DFT results

Task: estimate the rVV10 result for W2MoS6 (P3m1) (+1.5% biaxial strain in the (0001) plane) (remark: without LO-TO splitting).
Answer: highest Γ-point phonon frequency 437 cm⁻¹

Q: What does PBE give for Mg3SSe2 (I-4m2) (remark: without LO-TO splitting)?
A: The highest Γ-point phonon frequency is 344 cm⁻¹.

Task: estimate the AM05 result for NbTaC2 (P4/mmm) (remark: without LO-TO splitting).
Answer: highest Γ-point phonon frequency 624 cm⁻¹

Q: What does PBE+D3(BJ) give for CuAu-ordered InGaSb2 (-0.5% (001) biaxial strain) (remark: without LO-TO splitting)?
A: The highest Γ-point phonon frequency is 203 cm⁻¹.

Task: estimate the PET-MAD-S 1.6 (machine-learned potential) result for PbSi3C2Ge2 (Cm) (remark: without LO-TO splitting).
Answer: highest Γ-point phonon frequency 888 cm⁻¹

Task: estimate the SevenNet-l3i5+D3(BJ) (machine-learned potential) result for SnSiO4 (P2_1) (remark: without LO-TO splitting).
Answer: highest Γ-point phonon frequency 1060 cm⁻¹

Q: What does PET-OMAD-S (machine-learned potential) give for zinc germanium nitride (ZnGeN2) (R-3m) (remark: without LO-TO splitting)?
A: The highest Γ-point phonon frequency is 618 cm⁻¹.
In experiments on ZnGeN2 (Pna21), the highest zone-centre phonon is 785.9 cm⁻¹ (single crystal, polarized micro-Raman).

Task: estimate the RPBE+D4 result for zinc-blende gallium antimonide (remark: without LO-TO splitting).
Answer: highest Γ-point phonon frequency 230 cm⁻¹
As measured, it has a highest zone-centre phonon of 226 cm⁻¹ (by Raman scattering, on a bulk sample).

Task: estimate the Tersoff (force field) result for SiGe (Pmma) (strained +1.8% in shear between [010] and [100]) (remark: without LO-TO splitting).
Answer: highest Γ-point phonon frequency 511 cm⁻¹
Experimentally, Si0.5Ge0.5 (diamond-type random alloy, Fd-3m) has a highest zone-centre phonon of 490 cm⁻¹ (film, 300 K, Raman scattering).

Task: estimate the PET-OMat-S (machine-learned potential) result for HfNbTi2Si4 (Pmmm) (remark: without LO-TO splitting).
Answer: highest Γ-point phonon frequency 376 cm⁻¹

Task: estimate the r2SCAN result for LiH2OCl (Cmcm) (remark: without LO-TO splitting).
Answer: highest Γ-point phonon frequency 3521 cm⁻¹

Task: estimate the PET-OMat-S (machine-learned potential) result for RuNi (P4/mmm) (uniaxial strain ∥ [100]: -1.5%) (remark: without LO-TO splitting).
Answer: highest Γ-point phonon frequency 232 cm⁻¹

Task: estimate the PBE result for MgCdSn2O6 (R3) (remark: without LO-TO splitting).
Answer: highest Γ-point phonon frequency 589 cm⁻¹

Task: estimate the PBEsol result for Al2NP (R3m) (remark: without LO-TO splitting).
Answer: highest Γ-point phonon frequency 641 cm⁻¹

Q: What does PET-MAD-S 1.6 (machine-learned potential) give for HgCdS2 (P4/mmm) (remark: without LO-TO splitting)?
A: The highest Γ-point phonon frequency is 268 cm⁻¹.

Q: What does PBE+D3(BJ) give for Al2PAs (R3m) (remark: without LO-TO splitting)?
A: The highest Γ-point phonon frequency is 426 cm⁻¹.

Q: What does MACE-MPA-0 (machine-learned potential) give for NaMgHBr2 (Pmmm) (remark: without LO-TO splitting)?
A: The highest Γ-point phonon frequency is 1452 cm⁻¹.

Task: estimate the MACE-MPA-0 (machine-learned potential) result for NbTaN2 (P-6m2) (remark: without LO-TO splitting).
Answer: highest Γ-point phonon frequency 566 cm⁻¹

Q: What does PBE give for BaCaCu2Se4 (P4/mmm) (remark: without LO-TO splitting)?
A: The highest Γ-point phonon frequency is 210 cm⁻¹.

Q: What does rSCAN give for zinc-blende CdTe (F-43m) (+3.6% uniaxial strain along [001]) (remark: without LO-TO splitting)?
A: The highest Γ-point phonon frequency is 137 cm⁻¹.
As measured, unstrained CdTe (F-43m) has a highest zone-centre phonon of 141 cm⁻¹ (Raman scattering).

Q: What does SevenNet-l3i5 (machine-learned potential) give for Rb2ZnPtCl6 (P-3m1) (remark: without LO-TO splitting)?
A: The highest Γ-point phonon frequency is 264 cm⁻¹.

Q: What does PET-MAD-S 1.6 (machine-learned potential) give for LiBeSb (P63/mmc) (remark: without LO-TO splitting)?
A: The highest Γ-point phonon frequency is 537 cm⁻¹.

Q: What does MACE-MPA-0 (machine-learned potential) give for TaWSi2 (P4/mmm) (remark: without LO-TO splitting)?
A: The highest Γ-point phonon frequency is 302 cm⁻¹.

Q: What does PBEsol give for InB2N3 (Cmc21) (remark: without LO-TO splitting)?
A: The highest Γ-point phonon frequency is 1035 cm⁻¹.

Q: What does r²SCAN+rVV10 give for alpha-SnO (P4/nmm) (remark: without LO-TO splitting)?
A: The highest Γ-point phonon frequency is 480 cm⁻¹.

Q: What does r2SCAN give for γ-silver iodide (+3% (001) biaxial strain) (remark: without LO-TO splitting)?
A: The highest Γ-point phonon frequency is 97 cm⁻¹.
Experimentally, AgI (P63mc) has a highest zone-centre phonon of 112 cm⁻¹ (nanostructure, Raman scattering).

Task: estimate the PBE result for SnSi3C4 (P3m1) ((0001)-plane biaxial strain: +2.25%, cell clamped out of plane) (remark: without LO-TO splitting).
Answer: highest Γ-point phonon frequency 848 cm⁻¹

Task: estimate the MACE-MPA-0 (machine-learned potential) result for MnHg2Ga2 (Fmmm) (remark: not the ground state; without LO-TO splitting).
Answer: highest Γ-point phonon frequency 272 cm⁻¹

Q: What does PET-MAD-S 1.6 (machine-learned potential) give for CoNi3Si8 (Pmmm) (-2% (001) biaxial strain) (remark: without LO-TO splitting)?
A: The highest Γ-point phonon frequency is 461 cm⁻¹.

Task: estimate the GFN1-xTB (tight binding) result for B2NP (R3m) (-1% (0001) biaxial strain) (remark: without LO-TO splitting).
Answer: highest Γ-point phonon frequency 963 cm⁻¹

Q: What does MACE-MPA-0 (machine-learned potential) give for LaAgOTe (P3m1) (remark: without LO-TO splitting)?
A: The highest Γ-point phonon frequency is 323 cm⁻¹.

Q: What does MACE-MPA-0 (machine-learned potential) give for CaSrHf2O6 (Pmm2) (remark: without LO-TO splitting)?
A: The highest Γ-point phonon frequency is 788 cm⁻¹.